Compound, Space group, Case, Method, Remark, Result, observed
Al2TeSe, -, ultrathin sheet, DFT (LDA), -, softest optical mode frequency at q = 0 (negative if unstable) 53.34 1/cm, -
AgNaCl2, P-3m1, -2.25% biaxial strain in the (0001) plane, PET-MAD-S 1.6 (machine-learned potential), -, volume per atom 21.4 A^3/atom, -
ReO3-type WO3, -, -1% biaxial strain in the (110) plane, DFT-PBEsol, -, energy relative to the unstrained structure 4.253 meV atom⁻¹; mean biaxial stress (tension positive) -4.707 GPa, -
NiAs-type CrTe, -, +2% biaxial strain in the (0001) plane, WC, not the ground state, magnetic moment per atom 0.00 Bohr magnetons per atom, "unstrained CrTe (hexagonal pyrrhotite structure, P63/mmc): saturation moment per atom 1.2 μB (0 K)"
Pb2ZrTiSe6, Cm, -, DFT-PBEsol, -, computed bandgap energy 0.15 eV, -
SiC, P3m1, at 3 GPa, PET-MAD-S 1.6 (machine-learned potential), -, volume per atom 10.2 A^3/atom, SiC (R3m) at ambient pressure: volume 10.36 Å³/atom (diffraction)
PdS2, Pbca, -1% biaxial strain in the (001) plane, PBE+D3(BJ), -, unit cell dimension a 5.455 Å; unit cell dimension b 5.520 Å; cell parameter along the c axis 7.261 Å; ρ 5.180 g cm⁻³; mean nearest-neighbour distance 2.160 Å; shortest Pd nearest-neighbour distance 2.321 Å, "PdS2 (Pbca): a = 5.46, b = 5.541, c = 7.531 Å (powder, on the paper's own axes); unstrained PdS2 (Pbca): density 4.91 g/cm³"
Co2MoVSi2, Pmn2_1, -0.75% biaxial strain in the (001) plane, DFT-PBEsol, -, volume per atom 11.9 A^3/atom, -
ZnMgSe2, Cm, +2.4% uniaxial strain along [001], GLLB-SC, -, hole effective mass (harmonic mean over directions) 0.451 m₀, -
B2 FeCo, Pm-3m, -, MS2, -, magnetic moment per atom 2.37 Bohr magnetons per atom, "saturation moment per atom 2.35 μB (CsCl type (B2), atomically ordered)"
TiF, Fm-3m, at 10 GPa, DFT (r2SCAN), doubtful: it includes the strain energy of another functional's geometry, enthalpy relative to the P42/mmc phase 491.9 meV atom⁻¹, -
Al3Ni3Zr2Hf, Amm2, -, DFT-PBE, -, volume per atom 16.0 A^3/atom, -